[r2SCAN] Ir2LaGe2 in P4/nmm: calculated band gap = 0.00 eV [experiment: band gap 0 eV (a metal, no gap)]
[r²SCAN+rVV10] ordered Hf0.5Zr0.5O2(1 1 -1) slab in P2_1/c: CBM depth below vacuum (semi-local functional) = 3.44 eV, ionization potential (semilocal DFT) = 7.72 eV
[r²SCAN+U] tetragonal WNiSr2O6: cell volume per atom = 12.3 Å^3/atom [experiment: volume 12.22 Å³/atom (diffraction)]
[RPBE] WGe2(2 1 0) slab in Pnma: surface energy per unit area = 1.52 J/m2
[r²SCAN+rVV10] KAgTe in P4/nmm, neutral Te vacancy, Te-rich: E_f = 2.69 eV
[r2SCAN] AgCuMg2 in P4/mmm: formation energy = -0.13 eV per atom
[a learned potential, on slabs that it relaxed and DFT didn't] La2NiPt in Amm2: average surface energy of the equilibrium crystal shape from slabs relaxed with a machine-learned potential rather than DFT = 1.139 J/m2, Wulff area fraction of the main facet family from slabs relaxed with a machine-learning potential but not with DFT = 40 %, flatness of the Wulff polyhedron based on surface slabs relaxed only with a machine-learned force field = 1.1, equilibrium crystal shape (ECS) elongation from MLFF-relaxed slabs without DFT relaxation = 1.06, sphericity of the equilibrium crystal shape from slabs relaxed with a machine-learning potential rather than DFT = 0.93
[r²SCANh] Ga16Cu15NaTe16S16 in P1: formation energy = -0.56 eV per atom
[r2SCAN] SrHfB2O6 in R-3: cell volume per atom = 12.1 Å^3/atom
[the study of a defect (r²SCAN+rVV10, against HSE06's band edges)] CdMg2SeS2 in Cmc2_1, Tl_Cd: E_form (mid-gap Fermi level, growth conditions favoring the defect) = 0.60 eV
[r²SCAN+rVV10] ScAsO3 in P21/m: hole polaron level above the VBM = 1.78 eV, E_ST(h⁺) = 0.642 eV
[r²SCAN+rVV10] SnAg3Se4 in I-42m: elongation of the Wulff polyhedron = 1, flatness of the Wulff construction = 1.05, area fraction of the dominant facet family in the Wulff shape = 42 %, weighted surface energy γ̄ (Wulff shape) = 0.428 J/m2, ΔE_f (5 nm particle) = -0.104 eV per atom, Wulff shape sphericity Ψ = 0.96